DFT results

formula	symmetry	system	theory	remark	result	lab value
Sc₃AlN₄	Pm, monoclinic	under biaxial strain of -1% in the (010) plane	SevenNet-l3i5 (machine-learned potential)	-	energy relative to the unstrained cell 1.190 meV/atom; mean in-plane stress, positive in tension -1.479 GPa	-
CuPt-type Ga₂AsSb	-	-	rSCAN	doubtful	density of states within about 0.2 eV of the Fermi level 0.016 states/eV per atom	-
D022 VNi₃	I4/mmm, tetragonal	-	r2SCAN meta-GGA	-	volume 10.9 Å³ per atom	volume = 11.31 Å³/atom (diffraction)
BaPbTi₂O₆	P4/mmm, tetragonal	(110) in-plane biaxial strain of +2%, no out-of-plane cell relaxation	GGA-PBEsol	-	energy relative to the unstrained cell 12.43 meV/atom; mean in-plane stress, positive in tension 8.043 GPa	-
In₆ScBN₈	P4̄2m, tetragonal	-	DFT-LDA	-	computed smallest direct gap 0.920 eV	-
Sn2HfZrO6	P4/mmm	-	vdW-DF-cx	doubtful: it includes the strain energy of another functional's geometry	formation energy -2.62 eV per atom	-
Sr₂TiSnO₆	Pmm2, orthorhombic	constrained to the Ba₂TiSnO₆ lattice	BLYP	-	computed smallest direct gap 2.056 eV	-
3C-SiC	-	uniaxial strain ∥ [110]: +3%	GFN1-xTB (tight binding)	-	computed smallest direct gap 3.651 eV	unstrained SiC (cubic, F-43m): smallest direct gap = 6.0 eV (300 K)
Y₃ScHg₄	Im3̄m, cubic	-	DFT-LDA	-	volume 23.0 Å³ per atom	-
Pb₂AlNbO₆	P4/mmm, tetragonal	-	GGA-PBEsol	doubtful: it includes the strain energy of another functional's geometry	formation energy -2.26 eV per atom	-
hcp Ag	P6₃/mmc, hexagonal	-	EAM (force field)	without LO-TO splitting	highest zone-center phonon frequency 166 cm⁻¹	-
HfTi₃Si₄	Pmn2₁, orthorhombic	under biaxial strain of -0.5% in the (001) plane	DFT-LDA	-	volume 14.6 Å³ per atom	-
Ca₂FeNbO₆	P4/mmm, tetragonal	-	r2SCAN meta-GGA	-	net magnetic moment 0.44 μB per atom	-
B1 YN	-	under biaxial strain of -1.6% in the (001) plane	PET-OMat-S (machine-learned potential)	-	volume 14.4 Å³ per atom	unstrained YN (Fm-3m): volume = 14.50 Å³/atom (diffraction)
SnGeSi₁₀	Cm, monoclinic	under biaxial strain of -1% in the (100) plane	AM05	-	mean electron effective mass 0.27 electron masses	-
ZnSb	Pbca, orthorhombic	constrained to the ZnBi lattice	GGA-PBE	-	computed band gap 0.00 eV	unstrained ZnSb (orthorhombic, Pbca): band gap = 0.56 eV (0 K)